Calculated properties

- RhSbP (P21/c): r2SCAN gap slope with pressure 8.6 meV/GPa, theoretical gap slope with log volume -1.22 eV, theoretical least direct gap slope with log volume -2.53 eV, hydrostatic bulk modulus 142 GPa
- Cs3Bi (Fm-3m): r²SCAN+rVV10 gap slope with pressure 292 meV/GPa, theoretical gap slope with log volume -3.46 eV, hydrostatic bulk modulus 11.8 GPa
- FeS<sub>6</sub>F<sub>2</sub> (P-1): r²SCAN+rVV10 gap slope with pressure 5.7 meV/GPa, theoretical gap slope with log volume -0.12 eV, theoretical least direct gap slope with log volume -0.37 eV, log moment slope with log volume 0.08, hydrostatic bulk modulus 21.1 GPa
- Cs<sub>4</sub>Ni<sub>3</sub>F<sub>10</sub> (Cmce): r²SCAN+U gap slope with pressure 15.6 meV/GPa, theoretical gap slope with log volume -0.62 eV, theoretical least direct gap slope with log volume -0.71 eV, log moment slope with log volume 0.00, hydrostatic bulk modulus 39.6 GPa
- Rb<sub>3</sub>SbS<sub>4</sub> (Pnma): r²SCAN+rVV10 gap slope with pressure 47.0 meV/GPa, theoretical gap slope with log volume -0.85 eV, theoretical least direct gap slope with log volume -0.85 eV, hydrostatic bulk modulus 18.1 GPa
- monoclinic Ga<sub>2</sub>S<sub>3</sub>: r2SCAN gap slope with pressure 58.4 meV/GPa, theoretical gap slope with log volume -2.27 eV, theoretical least direct gap slope with log volume -2.27 eV, hydrostatic bulk modulus 38.8 GPa [experimental value: bulk modulus 47 GPa (powder, high-pressure X-ray diffraction)]
- K<sub>2</sub>BaCu(NO<sub>2</sub>)<sub>6</sub> (Fmmm): r2SCAN gap slope with pressure -39.3 meV/GPa, theoretical gap slope with log volume 1.19 eV, theoretical least direct gap slope with log volume 1.12 eV, log moment slope with log volume 0.00, hydrostatic bulk modulus 30.3 GPa
- Y(NO<sub>3</sub>)<sub>3</sub> (P2<sub>1</sub>/c): r²SCAN+rVV10 gap slope with pressure 1.0 meV/GPa, theoretical gap slope with log volume -0.03 eV, theoretical least direct gap slope with log volume -0.03 eV, hydrostatic bulk modulus 25.3 GPa
- AlVO<sub>3</sub> (Pnma): r²SCAN+U gap slope with pressure -2.3 meV/GPa, theoretical gap slope with log volume 0.55 eV, theoretical least direct gap slope with log volume 1.47 eV, log moment slope with log volume 0.17, hydrostatic bulk modulus 239 GPa
- CsMo<sub>3</sub>I<sub>3</sub>Cl<sub>4</sub> (P-31c): r²SCAN+U+rVV10 gap slope with pressure -5.5 meV/GPa, theoretical gap slope with log volume 0.07 eV, theoretical least direct gap slope with log volume 0.07 eV, hydrostatic bulk modulus 12.2 GPa
- C<sub>6</sub>H<sub>3</sub>CsN<sub>2</sub>O<sub>6</sub> (P-1): r²SCAN+rVV10 gap slope with pressure -111 meV/GPa, theoretical gap slope with log volume 1.95 eV, theoretical least direct gap slope with log volume 1.68 eV, hydrostatic bulk modulus 17.6 GPa
- Zn(NH<sub>3</sub>)CO<sub>3</sub> (Pna2<sub>1</sub>): r²SCAN+rVV10 gap slope with pressure 64.4 meV/GPa, theoretical gap slope with log volume -1.46 eV, theoretical least direct gap slope with log volume -1.46 eV, hydrostatic bulk modulus 22.6 GPa
- C<sub>2</sub>H<sub>8</sub>Co<sub>2</sub>O<sub>8</sub>P<sub>2</sub> (P2<sub>1</sub>/c): r²SCAN+rVV10 gap slope with pressure -19.9 meV/GPa, theoretical gap slope with log volume 0.94 eV, theoretical least direct gap slope with log volume 0.93 eV, log moment slope with log volume 0.05, hydrostatic bulk modulus 47.1 GPa
- BaMgSbF (P4/nmm): r²SCAN+rVV10 gap slope with pressure -4.6 meV/GPa, theoretical gap slope with log volume 0.20 eV, theoretical least direct gap slope with log volume 0.20 eV, hydrostatic bulk modulus 43.1 GPa
- Mg<sub>2</sub>NbMoO<sub>6</sub> (R3): r²SCAN+U gap slope with pressure -8.0 meV/GPa, theoretical gap slope with log volume 1.44 eV, theoretical least direct gap slope with log volume 1.06 eV, log moment slope with log volume 0.15, hydrostatic bulk modulus 180 GPa
- Sr(BF4)F (C2/c): r2SCAN gap slope with pressure 67.4 meV/GPa, theoretical gap slope with log volume -0.18 eV, theoretical least direct gap slope with log volume -0.18 eV, hydrostatic bulk modulus 2.7 GPa
- Al<sub>4</sub>Cr<sub>2</sub>O<sub>9</sub> (P-3c1): r²SCAN+U gap slope with pressure 12.2 meV/GPa, theoretical gap slope with log volume -3.05 eV, theoretical least direct gap slope with log volume -2.92 eV, log moment slope with log volume 0.19, hydrostatic bulk modulus 249 GPa
- Ca2CuCoN2 (Pmmm): r2SCAN gap slope with pressure -8.5 meV/GPa, theoretical gap slope with log volume 0.85 eV, theoretical least direct gap slope with log volume 1.84 eV, log moment slope with log volume 0.66, hydrostatic bulk modulus 101 GPa
- Mn<sub>3</sub>Fe<sub>2</sub>V(PO<sub>4</sub>)<sub>6</sub> (P1): r²SCAN+U gap slope with pressure -2.0 meV/GPa, theoretical gap slope with log volume 0.26 eV, log moment slope with log volume 0.18, hydrostatic bulk modulus 134 GPa
- WO<sub>2</sub>(SeO<sub>3</sub>) (Cc): r2SCAN gap slope with pressure -46.2 meV/GPa, theoretical gap slope with log volume 1.98 eV, theoretical least direct gap slope with log volume 1.81 eV, hydrostatic bulk modulus 42.9 GPa
- Cd(CH<sub>4</sub>N<sub>2</sub>S)<sub>2</sub>(SCN)<sub>2</sub>·2H<sub>2</sub>O (P-1): r²SCAN+rVV10 gap slope with pressure -76.8 meV/GPa, theoretical gap slope with log volume 1.30 eV, theoretical least direct gap slope with log volume 0.40 eV, hydrostatic bulk modulus 17.0 GPa
- K<sub>2</sub>Cd<sub>2</sub>TeO<sub>6</sub> (C2/m): r2SCAN gap slope with pressure 59.6 meV/GPa, theoretical gap slope with log volume -3.95 eV, theoretical least direct gap slope with log volume -3.76 eV, hydrostatic bulk modulus 66.3 GPa
- SrCoP<sub>2</sub>O<sub>7</sub> (P2<sub>1</sub>/c): r²SCAN+U gap slope with pressure -11.4 meV/GPa, theoretical gap slope with log volume 0.80 eV, theoretical least direct gap slope with log volume 0.80 eV, log moment slope with log volume 0.00, hydrostatic bulk modulus 70.3 GPa
- KBeAs (P-6m2): r2SCAN gap slope with pressure -11.1 meV/GPa, theoretical gap slope with log volume 0.45 eV, theoretical least direct gap slope with log volume -3.28 eV, hydrostatic bulk modulus 40.5 GPa
- YRhF7 (P21/c): r2SCAN gap slope with pressure -10.5 meV/GPa, theoretical gap slope with log volume 0.56 eV, theoretical least direct gap slope with log volume 0.67 eV, log moment slope with log volume 0.07, hydrostatic bulk modulus 53.2 GPa
- Sm<sub>2</sub>ReO<sub>5</sub> (P4/n): r2SCAN (remark: 4f levels left out) gap slope with pressure -1.4 meV/GPa, theoretical gap slope with log volume 0.20 eV, theoretical least direct gap slope with log volume 0.20 eV, hydrostatic bulk modulus 144 GPa
- Ag<sub>2</sub>FeGeSe<sub>4</sub> (Pmn2<sub>1</sub>): r2SCAN gap slope with pressure 37.0 meV/GPa, theoretical gap slope with log volume -1.94 eV, theoretical least direct gap slope with log volume -2.12 eV, log moment slope with log volume 0.14, hydrostatic bulk modulus 52.5 GPa
- La<sub>2</sub>MgSiO<sub>6</sub> (R-3): r2SCAN gap slope with pressure -7.6 meV/GPa, theoretical gap slope with log volume 1.37 eV, theoretical least direct gap slope with log volume 1.97 eV, hydrostatic bulk modulus 181 GPa
- Sr<sub>4</sub>SbAsO (I4mm): r²SCAN+rVV10 gap slope with pressure -32.4 meV/GPa, theoretical gap slope with log volume 1.51 eV, theoretical least direct gap slope with log volume 1.58 eV, hydrostatic bulk modulus 46.6 GPa
- ordered Hf<sub>0.5</sub>Zr<sub>0.5</sub>O<sub>2</sub> (Cmmm): r2SCAN gap slope with pressure 17.7 meV/GPa, theoretical gap slope with log volume -3.83 eV, theoretical least direct gap slope with log volume -3.75 eV, hydrostatic bulk modulus 216 GPa
- CeCuOTe (P2<sub>1</sub>/m): r2SCAN gap slope with pressure -43.9 meV/GPa, theoretical gap slope with log volume 3.08 eV, theoretical least direct gap slope with log volume 3.08 eV, log moment slope with log volume 0.11, hydrostatic bulk modulus 70.1 GPa
- La5InS8 (I-4): r2SCAN gap slope with pressure -76.8 meV/GPa, theoretical gap slope with log volume 5.08 eV, theoretical least direct gap slope with log volume 3.65 eV, hydrostatic bulk modulus 66.2 GPa